1. Ti2VO4 (Fdd2): HSE06 heat of formation -2.83 eV atom⁻¹
2. Ba3Pd7B2 (R-3m): r²SCAN heat of formation -0.54 eV atom⁻¹
3. Nb2Cr2C3 (C2/m): r²SCAN heat of formation -0.38 eV atom⁻¹
4. AlCdSbTe (R3m): r²SCAN heat of formation -0.22 eV atom⁻¹
5. LiRb₂Sb (Cmcm): r²SCAN+rVV10 heat of formation -0.60 eV atom⁻¹
6. PtLaGe (I4₁md): r²SCAN heat of formation -1.21 eV atom⁻¹
7. Cr₂MgSe₄ (Fd3̄m): r²SCAN+rVV10 heat of formation -1.02 eV atom⁻¹
8. Al₂Ta₃Si₄ (C2): r²SCAN heat of formation -0.41 eV atom⁻¹
9. HfTe5 (Cmcm): vdW-DF3-opt2 heat of formation -0.42 eV atom⁻¹
10. Ca₃Li₄Si₂N₆ (C2/m): r²SCAN heat of formation -1.16 eV atom⁻¹
11. CuC5H6O4·H2O (P21/c): r²SCAN+U+rVV10 heat of formation -0.67 eV atom⁻¹
12. Nb₂Ti₃Sr₄O₁₅ (R3̄m): HSE06 heat of formation -3.13 eV atom⁻¹
13. Mn5Ge (Cmmm): r²SCAN heat of formation -0.09 eV atom⁻¹
14. ordered Cd₀.₂Zn₀.₈Se (I4̄m2): HSE06+D3 heat of formation -0.80 eV atom⁻¹
15. ordered Mg₀.₇₅Hg₀.₂₅Te (I4̄2m): r²SCAN heat of formation -0.84 eV atom⁻¹
16. LiCo2Ni5 (Fmm2): r²SCAN heat of formation 0.02 eV atom⁻¹
17. AlCoFe₆ (P4/mmm): r²SCAN heat of formation -0.14 eV atom⁻¹
18. Bi₃Se₂S₂ (C2/m): r²SCAN+rVV10 heat of formation -0.29 eV atom⁻¹
19. Hf₃Sc₄O₁₂ (P1̄): r²SCAN heat of formation -3.82 eV atom⁻¹
20. InAu₂Ag₂ (C2/m): r²SCAN heat of formation -0.13 eV atom⁻¹
21. zinc blende cadmium(II) selenide (F4̄3m): r²SCAN+rVV10 heat of formation -0.73 eV atom⁻¹ [experiment: CdSe (hexagonal, P63mc): formation enthalpy = -144.8 kJ/mol (298 K)]
22. barite-type calcium sulphate: r²SCAN heat of formation -2.35 eV atom⁻¹ [experiment: CaSO4 (anhydrite, Cmcm): formation enthalpy = -1434.5 kJ/mol (298 K)]
23. C3A (Ca₃Al₂O₆) (I4/mmm): r²SCAN heat of formation -3.25 eV atom⁻¹ [experiment: Ca3Al2O6 (Pa-3): formation enthalpy = -3584.9 kJ/mol (298 K)]
24. Mn5Ga3 (Cmmm): r²SCAN heat of formation -0.18 eV atom⁻¹
25. GaMgF₅ (C2/c): r²SCAN heat of formation -3.24 eV atom⁻¹
26. GeSi7 (P1): r²SCAN heat of formation 0.00 eV atom⁻¹
27. Tl3S2 (Pm): r²SCAN+rVV10 heat of formation -0.37 eV atom⁻¹
28. Ti₆Ge₅ (Ibam): LDA heat of formation -0.76 eV atom⁻¹ [experiment: formation enthalpy = -772 kJ/mol (give or take 0.052, by the third law with an estimated entropy, at 298 K, by Knudsen effusion mass spectrometry)]
29. tetragonal thallium indium selenide (I4/mcm): r²SCAN+rVV10 heat of formation -0.67 eV atom⁻¹
30. Sc5Co (C2/m): r²SCAN heat of formation -0.06 eV atom⁻¹
31. Al₃Mn₄Ti₂ (P3̄m1), non-spin-polarized: r²SCAN heat of formation -0.11 eV atom⁻¹
32. GaZr₂ (I4/mcm): r²SCAN heat of formation -0.53 eV atom⁻¹ [experiment: formation enthalpy = -160 kJ/mol (give or take 0.022, by direct synthesis calorimetry)]